PET-MAD-S 1.6 (machine-learned potential) run on wurtzite ZnO, (0001) biaxial strain, ε = +3.6% finished: strain energy per atom = 20.05 meV/atom, mean in-plane normal stress in the tension-positive convention = 7.228 GPa
PBE run on wurtzite ZnS (P6₃mc), (0001) biaxial strain, ε = -1% finished: hole effective mass (harmonic mean over directions) = 0.447 m_e; vs measured: unstrained ZnS (P63mc): hole mass 1.4 m_e (along c, top)
PBEsol run on bcc Rb, at 6 GPa finished: mean atomic volume = 45.0 A^3/atom; vs measured: Rb (Im-3m) at ambient pressure: volume 88.37 Å³/atom (77 K, diffraction)
PET-OMat-S (machine-learned potential) run on fluoroperovskite CsCaF₃, at 6 GPa finished: mean atomic volume = 17.4 A^3/atom
r2SCAN run on ScInSi₂O₇ (C2) finished: effective mass of electrons = 0.54 m_e
r2SCAN run on HfMo₃N₄ (P-6m2) finished: bulk modulus B = 329 GPa
LAK run on lithium niobite (LiNbO₂) (remark: doubtful: it includes the strain energy of another functional's geometry) finished: heat of formation = -2.65 eV/atom
PBEsol run on B2 IrGa finished: bulk modulus B = 246 GPa